| Crystal | Symmetry | System | measured | Method | Remark | Result |
|---|---|---|---|---|---|---|
| RbLiGeF6 | P312 | (11-20) face, 5.2 Å thick film | - | HSE06 | - | calculated smallest direct gap 8.458 eV |
| InGa4PAs4 | R3m | (11-20) face, 6.0 Å thick film | - | r2SCAN | - | calculated smallest direct gap 0.876 eV |
| calcium diselenite | C2/c | - | - | HSE06 | - | calculated smallest direct gap 5.189 eV; hole mass (harmonic mean over directions) 3.044 m_e |
| GaAl3PSb3 | R3m | (11-20) surface, 6.4 Å film | - | r2SCAN | - | calculated smallest direct gap 0.432 eV |
| CuIrS2 | C2/m | - | - | HSE06 | - | calculated smallest direct gap 1.806 eV |
| barium titanium oxide | P21/m | (001) face, 12.6 Å thick film | bulk BaTiO3 (P4mm): smallest direct gap 3.05 eV (298 K, optical absorption) | HISS | - | calculated smallest direct gap 6.024 eV |
| Ba2CdZnO2S2 | P3m1 | (11-20) face, 8.2 Å thick film | - | HISS | - | calculated smallest direct gap 3.881 eV |
| CdZn4S5 | Imm2 | - | CdZn4S5 (alloy, F-43m): band gap 3.25 eV (film, 190 nm, optical absorption) | PBEsol | - | calculated smallest direct gap 1.733 eV |
| ScAlN2 | P3m1 | (11-20) surface, 6.6 Å film | - | r2SCAN | - | calculated smallest direct gap 2.824 eV |
| BeAg2SnS4 | I-4 | (100) face, 14.1 Å thick film | - | HSE06 | - | calculated smallest direct gap 2.478 eV |
| Pb3S2I2 | - | thin film exposing the (110) face, approximately 12 Å thick, indexed in the ordered unit cell, with Ge on the outermost Pb sites | - | HSE06 | - | calculated smallest direct gap 2.662 eV |
| La2WN4 | Fddd | - | - | r2SCAN | - | calculated smallest direct gap 1.986 eV |
| GaAl4P2Sb3 | Cm | - | - | r2SCAN | - | calculated smallest direct gap 1.328 eV |
| LiTlSe2 | I-42d | - | - | LDA | - | calculated smallest direct gap 0.807 eV |
| SrCa5O6 | C2/m | (010) face, 10.3 Å thick film | - | GW (G0W0 from r²SCAN) | - | calculated smallest direct gap 3.828 eV |
| Sb4S3Te3 | P2/m | sheet, 2 layers | - | vdW-DF-cx | doubtful: the gap is so narrow that the bands may be crossed or inverted | calculated smallest direct gap 0.338 eV |
| hexagonal LaH3O3 | P63/m | (0001) surface, 5.7 Å film | - | HSE06 | - | calculated smallest direct gap 5.496 eV |
| calcium zirconium oxide | Cmcm | (010) face, 5.2 Å thick film | - | HISS | - | calculated smallest direct gap 3.398 eV |
| Rb2TeSe2 | Cmc21 | (110) face, 6.3 Å thick film | - | N12-SX | - | calculated smallest direct gap 2.423 eV |
| KAgSe | P4/nmm | - | - | HSE06 | - | calculated smallest direct gap 1.368 eV |
| ZrSi2O6 | C2/c | (001) surface, 10.2 Å film | - | N12-SX | - | calculated smallest direct gap 5.533 eV |
| Cs2SeCl6 | Fm-3m | (110) surface, 10.9 Å film | - | r2SCAN | - | calculated smallest direct gap 2.864 eV |
| TlTaF6 | Fm-3m | (110) face, 10.0 Å thick film | - | HSE06 | - | calculated smallest direct gap 5.867 eV |
| MgHN | Ama2 | - | - | HSE06 | - | calculated smallest direct gap 3.939 eV |